When CoCl2 (R-3m) is measured, the ordered moment is 3 μB (for Co, neutron diffraction). With LAK, we obtain for CdCl2-type cobalt chloride a spin moment per Co atom of 2.65 Bohr magnetons. When MnCo2Si (Fm-3m) is measured, the ordered moment is 0.75 μB (Heusler, for Co) and the ordered moment is 3.6 μB (L21, for Mn). With revPBE, we obtain for Heusler MnCo2Si in Fm-3m, #225 a spin moment per Co atom of 1.06 Bohr magnetons and a spin moment per Mn atom of 2.94 Bohr magnetons. Experiment gives CoS2 (Pa-3) an ordered moment of 0.85 μB (for Co, neutron diffraction). Calculations on CoS2 in Pa-3 with r2SCAN+rVV10 yield a spin moment per Co atom of 1.04 Bohr magnetons. Calculations on Co2Na7O6 in C2/c, #15 with PBE+D3 yield a spin moment per Co atom of 2.34 Bohr magnetons and a spin moment per O atom of 0.26 Bohr magnetons. When Co3O4 (Fd-3m) is measured, the ordered moment is 3.02 μB (normal spinel, for Co). Calculations on cubic cobalt(II,III) oxide with RPBE yield a spin moment per Co atom of 2.19 Bohr magnetons. In the lab, Sr2Co2O5 (Ima2) shows an ordered moment of 3.12 μB (for Co, give or take 0.13, the larger of two, on the octahedral site, at 10 K, by neutron diffraction, on a powder). With PBEsol, we obtain for Sr2Co2O5 in Ima2 a spin moment per Co atom of 1.92 Bohr magnetons and a spin moment per O atom of 0.15 Bohr magnetons. Experimentally, CoSb2O6 (P42/mnm) has an ordered moment of 3.3 μB (powder, for Co, neutron diffraction). Calculations on trirutile cobalt antimonate with B3LYP yield a spin moment per Co atom of 2.61 Bohr magnetons. Calculations on Co2Si in Pnma with revPBE+D3 yield a spin moment per Co atom of 0.31 Bohr magnetons. When WCoBa2O6 (Fm-3m) is measured, the ordered moment is 2 μB (cubic double perovskite, rock-salt ordered, powder, for Co, 2 K, neutron diffraction). With B3LYP, we obtain for double perovskite WCoBa2O6 a spin moment per Co atom of 2.65 Bohr magnetons. Experiment gives CoPt3 (Pm-3m) an ordered moment of 1.64 μB (L1_2 ordered, for Co, bulk, chemically ordered, polarized neutron scattering) and an ordered moment of 0.26 μB (for Pt, polarized neutron diffraction). Calculations on CoPt3 in Pm-3m with vdW-DF-cx yield a spin moment per Co atom of 1.96 Bohr magnetons and a spin moment per Pt atom of 0.32 Bohr magnetons. Experiment gives Co2SiO4 (Pnma) an ordered moment of 3.3 μB (olivine, for Co, neutron diffraction). With HSE06, we obtain for cobalt orthosilicate in Pnma, #62 a spin moment per Co atom of 2.64 Bohr magnetons. With r²SCAN, we obtain for Co3S4 in Fd-3m a spin moment per Co atom of 2.00 Bohr magnetons.